compound & space group & measured & functional & result \\
\hline
CeNi2SiGe & I4mm & - & PET-OMat-S (machine-learned potential) & shear modulus (Hill average) 50.82 GPa; Young's modulus (Hill average) 133.7 GPa; elastic constant C11 194.8 GPa; elastic constant C12 75.59 GPa; elastic constant C13 91.29 GPa; elastic constant C33 180.3 GPa \\
ordered CsMgBr1.5I1.5 & P-6m2 & - & PET-OMat-S (machine-learned potential) & shear modulus (Hill average) 3.02 GPa; Young's modulus (Hill average) 8.25 GPa; elastic constant C11 18.70 GPa; elastic constant C12 6.38 GPa; elastic constant C13 3.29 GPa; elastic constant C33 30.65 GPa \\
ordered Al0.25Ga0.75As0.75Sb0.25 & Pmm2 & - & DFT-PBEsol & shear modulus (Hill average) 38.82 GPa; Young's modulus (Hill average) 97.21 GPa; highest zone-centre vibration of the computed cell 352.2 cm⁻¹; energy of mixing from Al4As3Sb and Ga4As3Sb in the Pmm2 structure -6.170 meV/atom; Poisson's ratio (Hill average) 0.252; Vickers hardness (empirical estimate) 5.862 GPa \\
NbW2Mo2 & Cm & - & SevenNet-l3i5 (machine-learned potential) & shear modulus (Hill average) 60.70 GPa; Young's modulus (Hill average) 168.9 GPa; Poisson's ratio (Hill average) 0.391; longitudinal speed of sound in a polycrystal 5.071 km/s; transverse speed of sound in a polycrystal 2.144 km/s; elastic Debye temperature 284.0 K \\
Na2Zn2AsSb & P4mm & - & SevenNet-0 (machine-learned potential) & shear modulus (Hill average) 10.94 GPa; Young's modulus (Hill average) 29.18 GPa; elastic constant C11 48.55 GPa; elastic constant C12 17.74 GPa; elastic constant C13 21.88 GPa; elastic constant C33 43.20 GPa \\
rock-salt YN & Fm-3m & - & PET-OMat-S (machine-learned potential) & shear modulus (Hill average) 118.7 GPa; Young's modulus (Hill average) 283.2 GPa; elastic constant C11 304.8 GPa; elastic constant C12 78.02 GPa; elastic constant C44 122.4 GPa; Poisson's ratio (Hill average) 0.193 \\
Ge-I & - & shear modulus 55.3 GPa, Young's modulus 131.7 GPa (298 K), C11 128.9 GPa (single crystal, 300 K), C12 48.3 GPa (single crystal, 298 K), C44 66.8 GPa (single crystal, 293 K, high purity), Poisson's ratio 0.278 (cubic) & Tersoff (force field) & shear modulus (Hill average) 57.92 GPa; Young's modulus (Hill average) 138.5 GPa; elastic constant C11 138.3 GPa; elastic constant C12 44.66 GPa; elastic constant C44 66.78 GPa; Poisson's ratio (Hill average) 0.196 \\
HfZr2N3 & Immm & - & PET-OMAD-S (machine-learned potential) & shear modulus (Hill average) 140.1 GPa; Young's modulus (Hill average) 354.2 GPa; highest zone-centre vibration of the computed cell 530.8 cm⁻¹; energy of mixing from HfN and ZrN in the Fm-3m structure -7.227 meV/atom; Poisson's ratio (Hill average) 0.264; longitudinal speed of sound in a polycrystal 6.754 km/s \\
ordered ScAl0.5Ga1.5As3 & P31m & - & PET-MAD-S 1.6 (machine-learned potential) & shear modulus (Hill average) 19.21 GPa; Young's modulus (Hill average) 52.28 GPa; highest zone-centre vibration of the computed cell 343.7 cm⁻¹; energy of mixing from AlGaAs2 and ScGaAs2 in the P3m1 structure 12.75 meV/atom \\
HfMoP2 & Imm2 & - & PET-OMat-S (machine-learned potential) & shear modulus (Hill average) 86.99 GPa; Young's modulus (Hill average) 222.9 GPa \\
Sn3WO8 & Immm & - & PET-OMat-S (machine-learned potential) & shear modulus (Hill average) 79.64 GPa; Young's modulus (Hill average) 208.8 GPa; highest zone-centre vibration of the computed cell 721.7 cm⁻¹; Poisson's ratio (Hill average) 0.311; longitudinal speed of sound in a polycrystal 6.283 km/s; transverse speed of sound in a polycrystal 3.290 km/s \\
InGa2Al3P6 & Cm & - & PET-MAD-S 1.6 (machine-learned potential) & shear modulus (Hill average) 43.57 GPa; Young's modulus (Hill average) 109.8 GPa; Poisson's ratio (Hill average) 0.260; Vickers hardness (empirical estimate) 6.580 GPa; longitudinal speed of sound in a polycrystal 6.296 km/s; transverse speed of sound in a polycrystal 3.584 km/s \\